crystal & symmetry & case & experiment & theory & remark & result \\
\hline
SnTe5 & P2/m & - & - & r2SCAN+rVV10 & - & bulk modulus 39 GPa \\
Cd7PbCl12F6 & No. 149 & - & - & HSE06+D3 & - & calculated band gap 3.00 eV \\
SrHf(AsO4)2 & C2/m & - & - & r2SCAN meta-GGA & - & bulk modulus 58 GPa \\
SnBa3SeS3(11-23) surface & No. 160 & - & - & r2SCAN meta-GGA & may be polar & surface energy 0.50 J/m² \\
Al17O21N3(21-1) surface & No. 8 & - & - & r2SCAN+rVV10 & - & surface energy 2.15 J/m² \\
MgCuAgSiTe3Se & No. 1 & - & - & a search for surface states (r2SCAN+rVV10) & may differ on a face or cut of like energy; a learned potential puts a cut that couldn't be used 0.06 J/m² lower & calculated semilocal surface band gap 0.76 eV \\
Mo16Ga7B16 & Pmm2 & no spin & - & r2SCAN meta-GGA & - & density 8.33 g/cm³; cohesive energy 5.76 eV/atom; states at Fermi level 0.242 per eV per atom \\
Al12Cd4BaTe3Se6S12 & No. 42 & V_Cd^{0} center, under cadmium-rich conditions & - & r2SCAN meta-GGA & - & formation energy 0.44 eV \\
Cd2Be3Se5 (cadmium beryllium selenide) & No. 5 & - & - & r2SCAN+rVV10 & - & density 5.13 g/cm³; energy above competing phases 37 meV/atom; cohesive energy 3.60 eV/atom \\
CaCdAsO5H & No. 19 & - & - & r2SCAN meta-GGA & - & net magnetic moment 0.00 μB per atom \\
K2C2O4·H2O & No. 15 & - & formation enthalpy = -1646 kJ/mol for K2C2H2O5 (powder, 298.15 K, solution calorimetry) & r2SCAN+rVV10 & - & formation energy -1.55 eV per atom \\
ordered Hf0.2Ti0.8N(310) surface & No. 87 & slab: large & - & RPBE & - & adsorption energy of H by RPBE -0.14 eV \\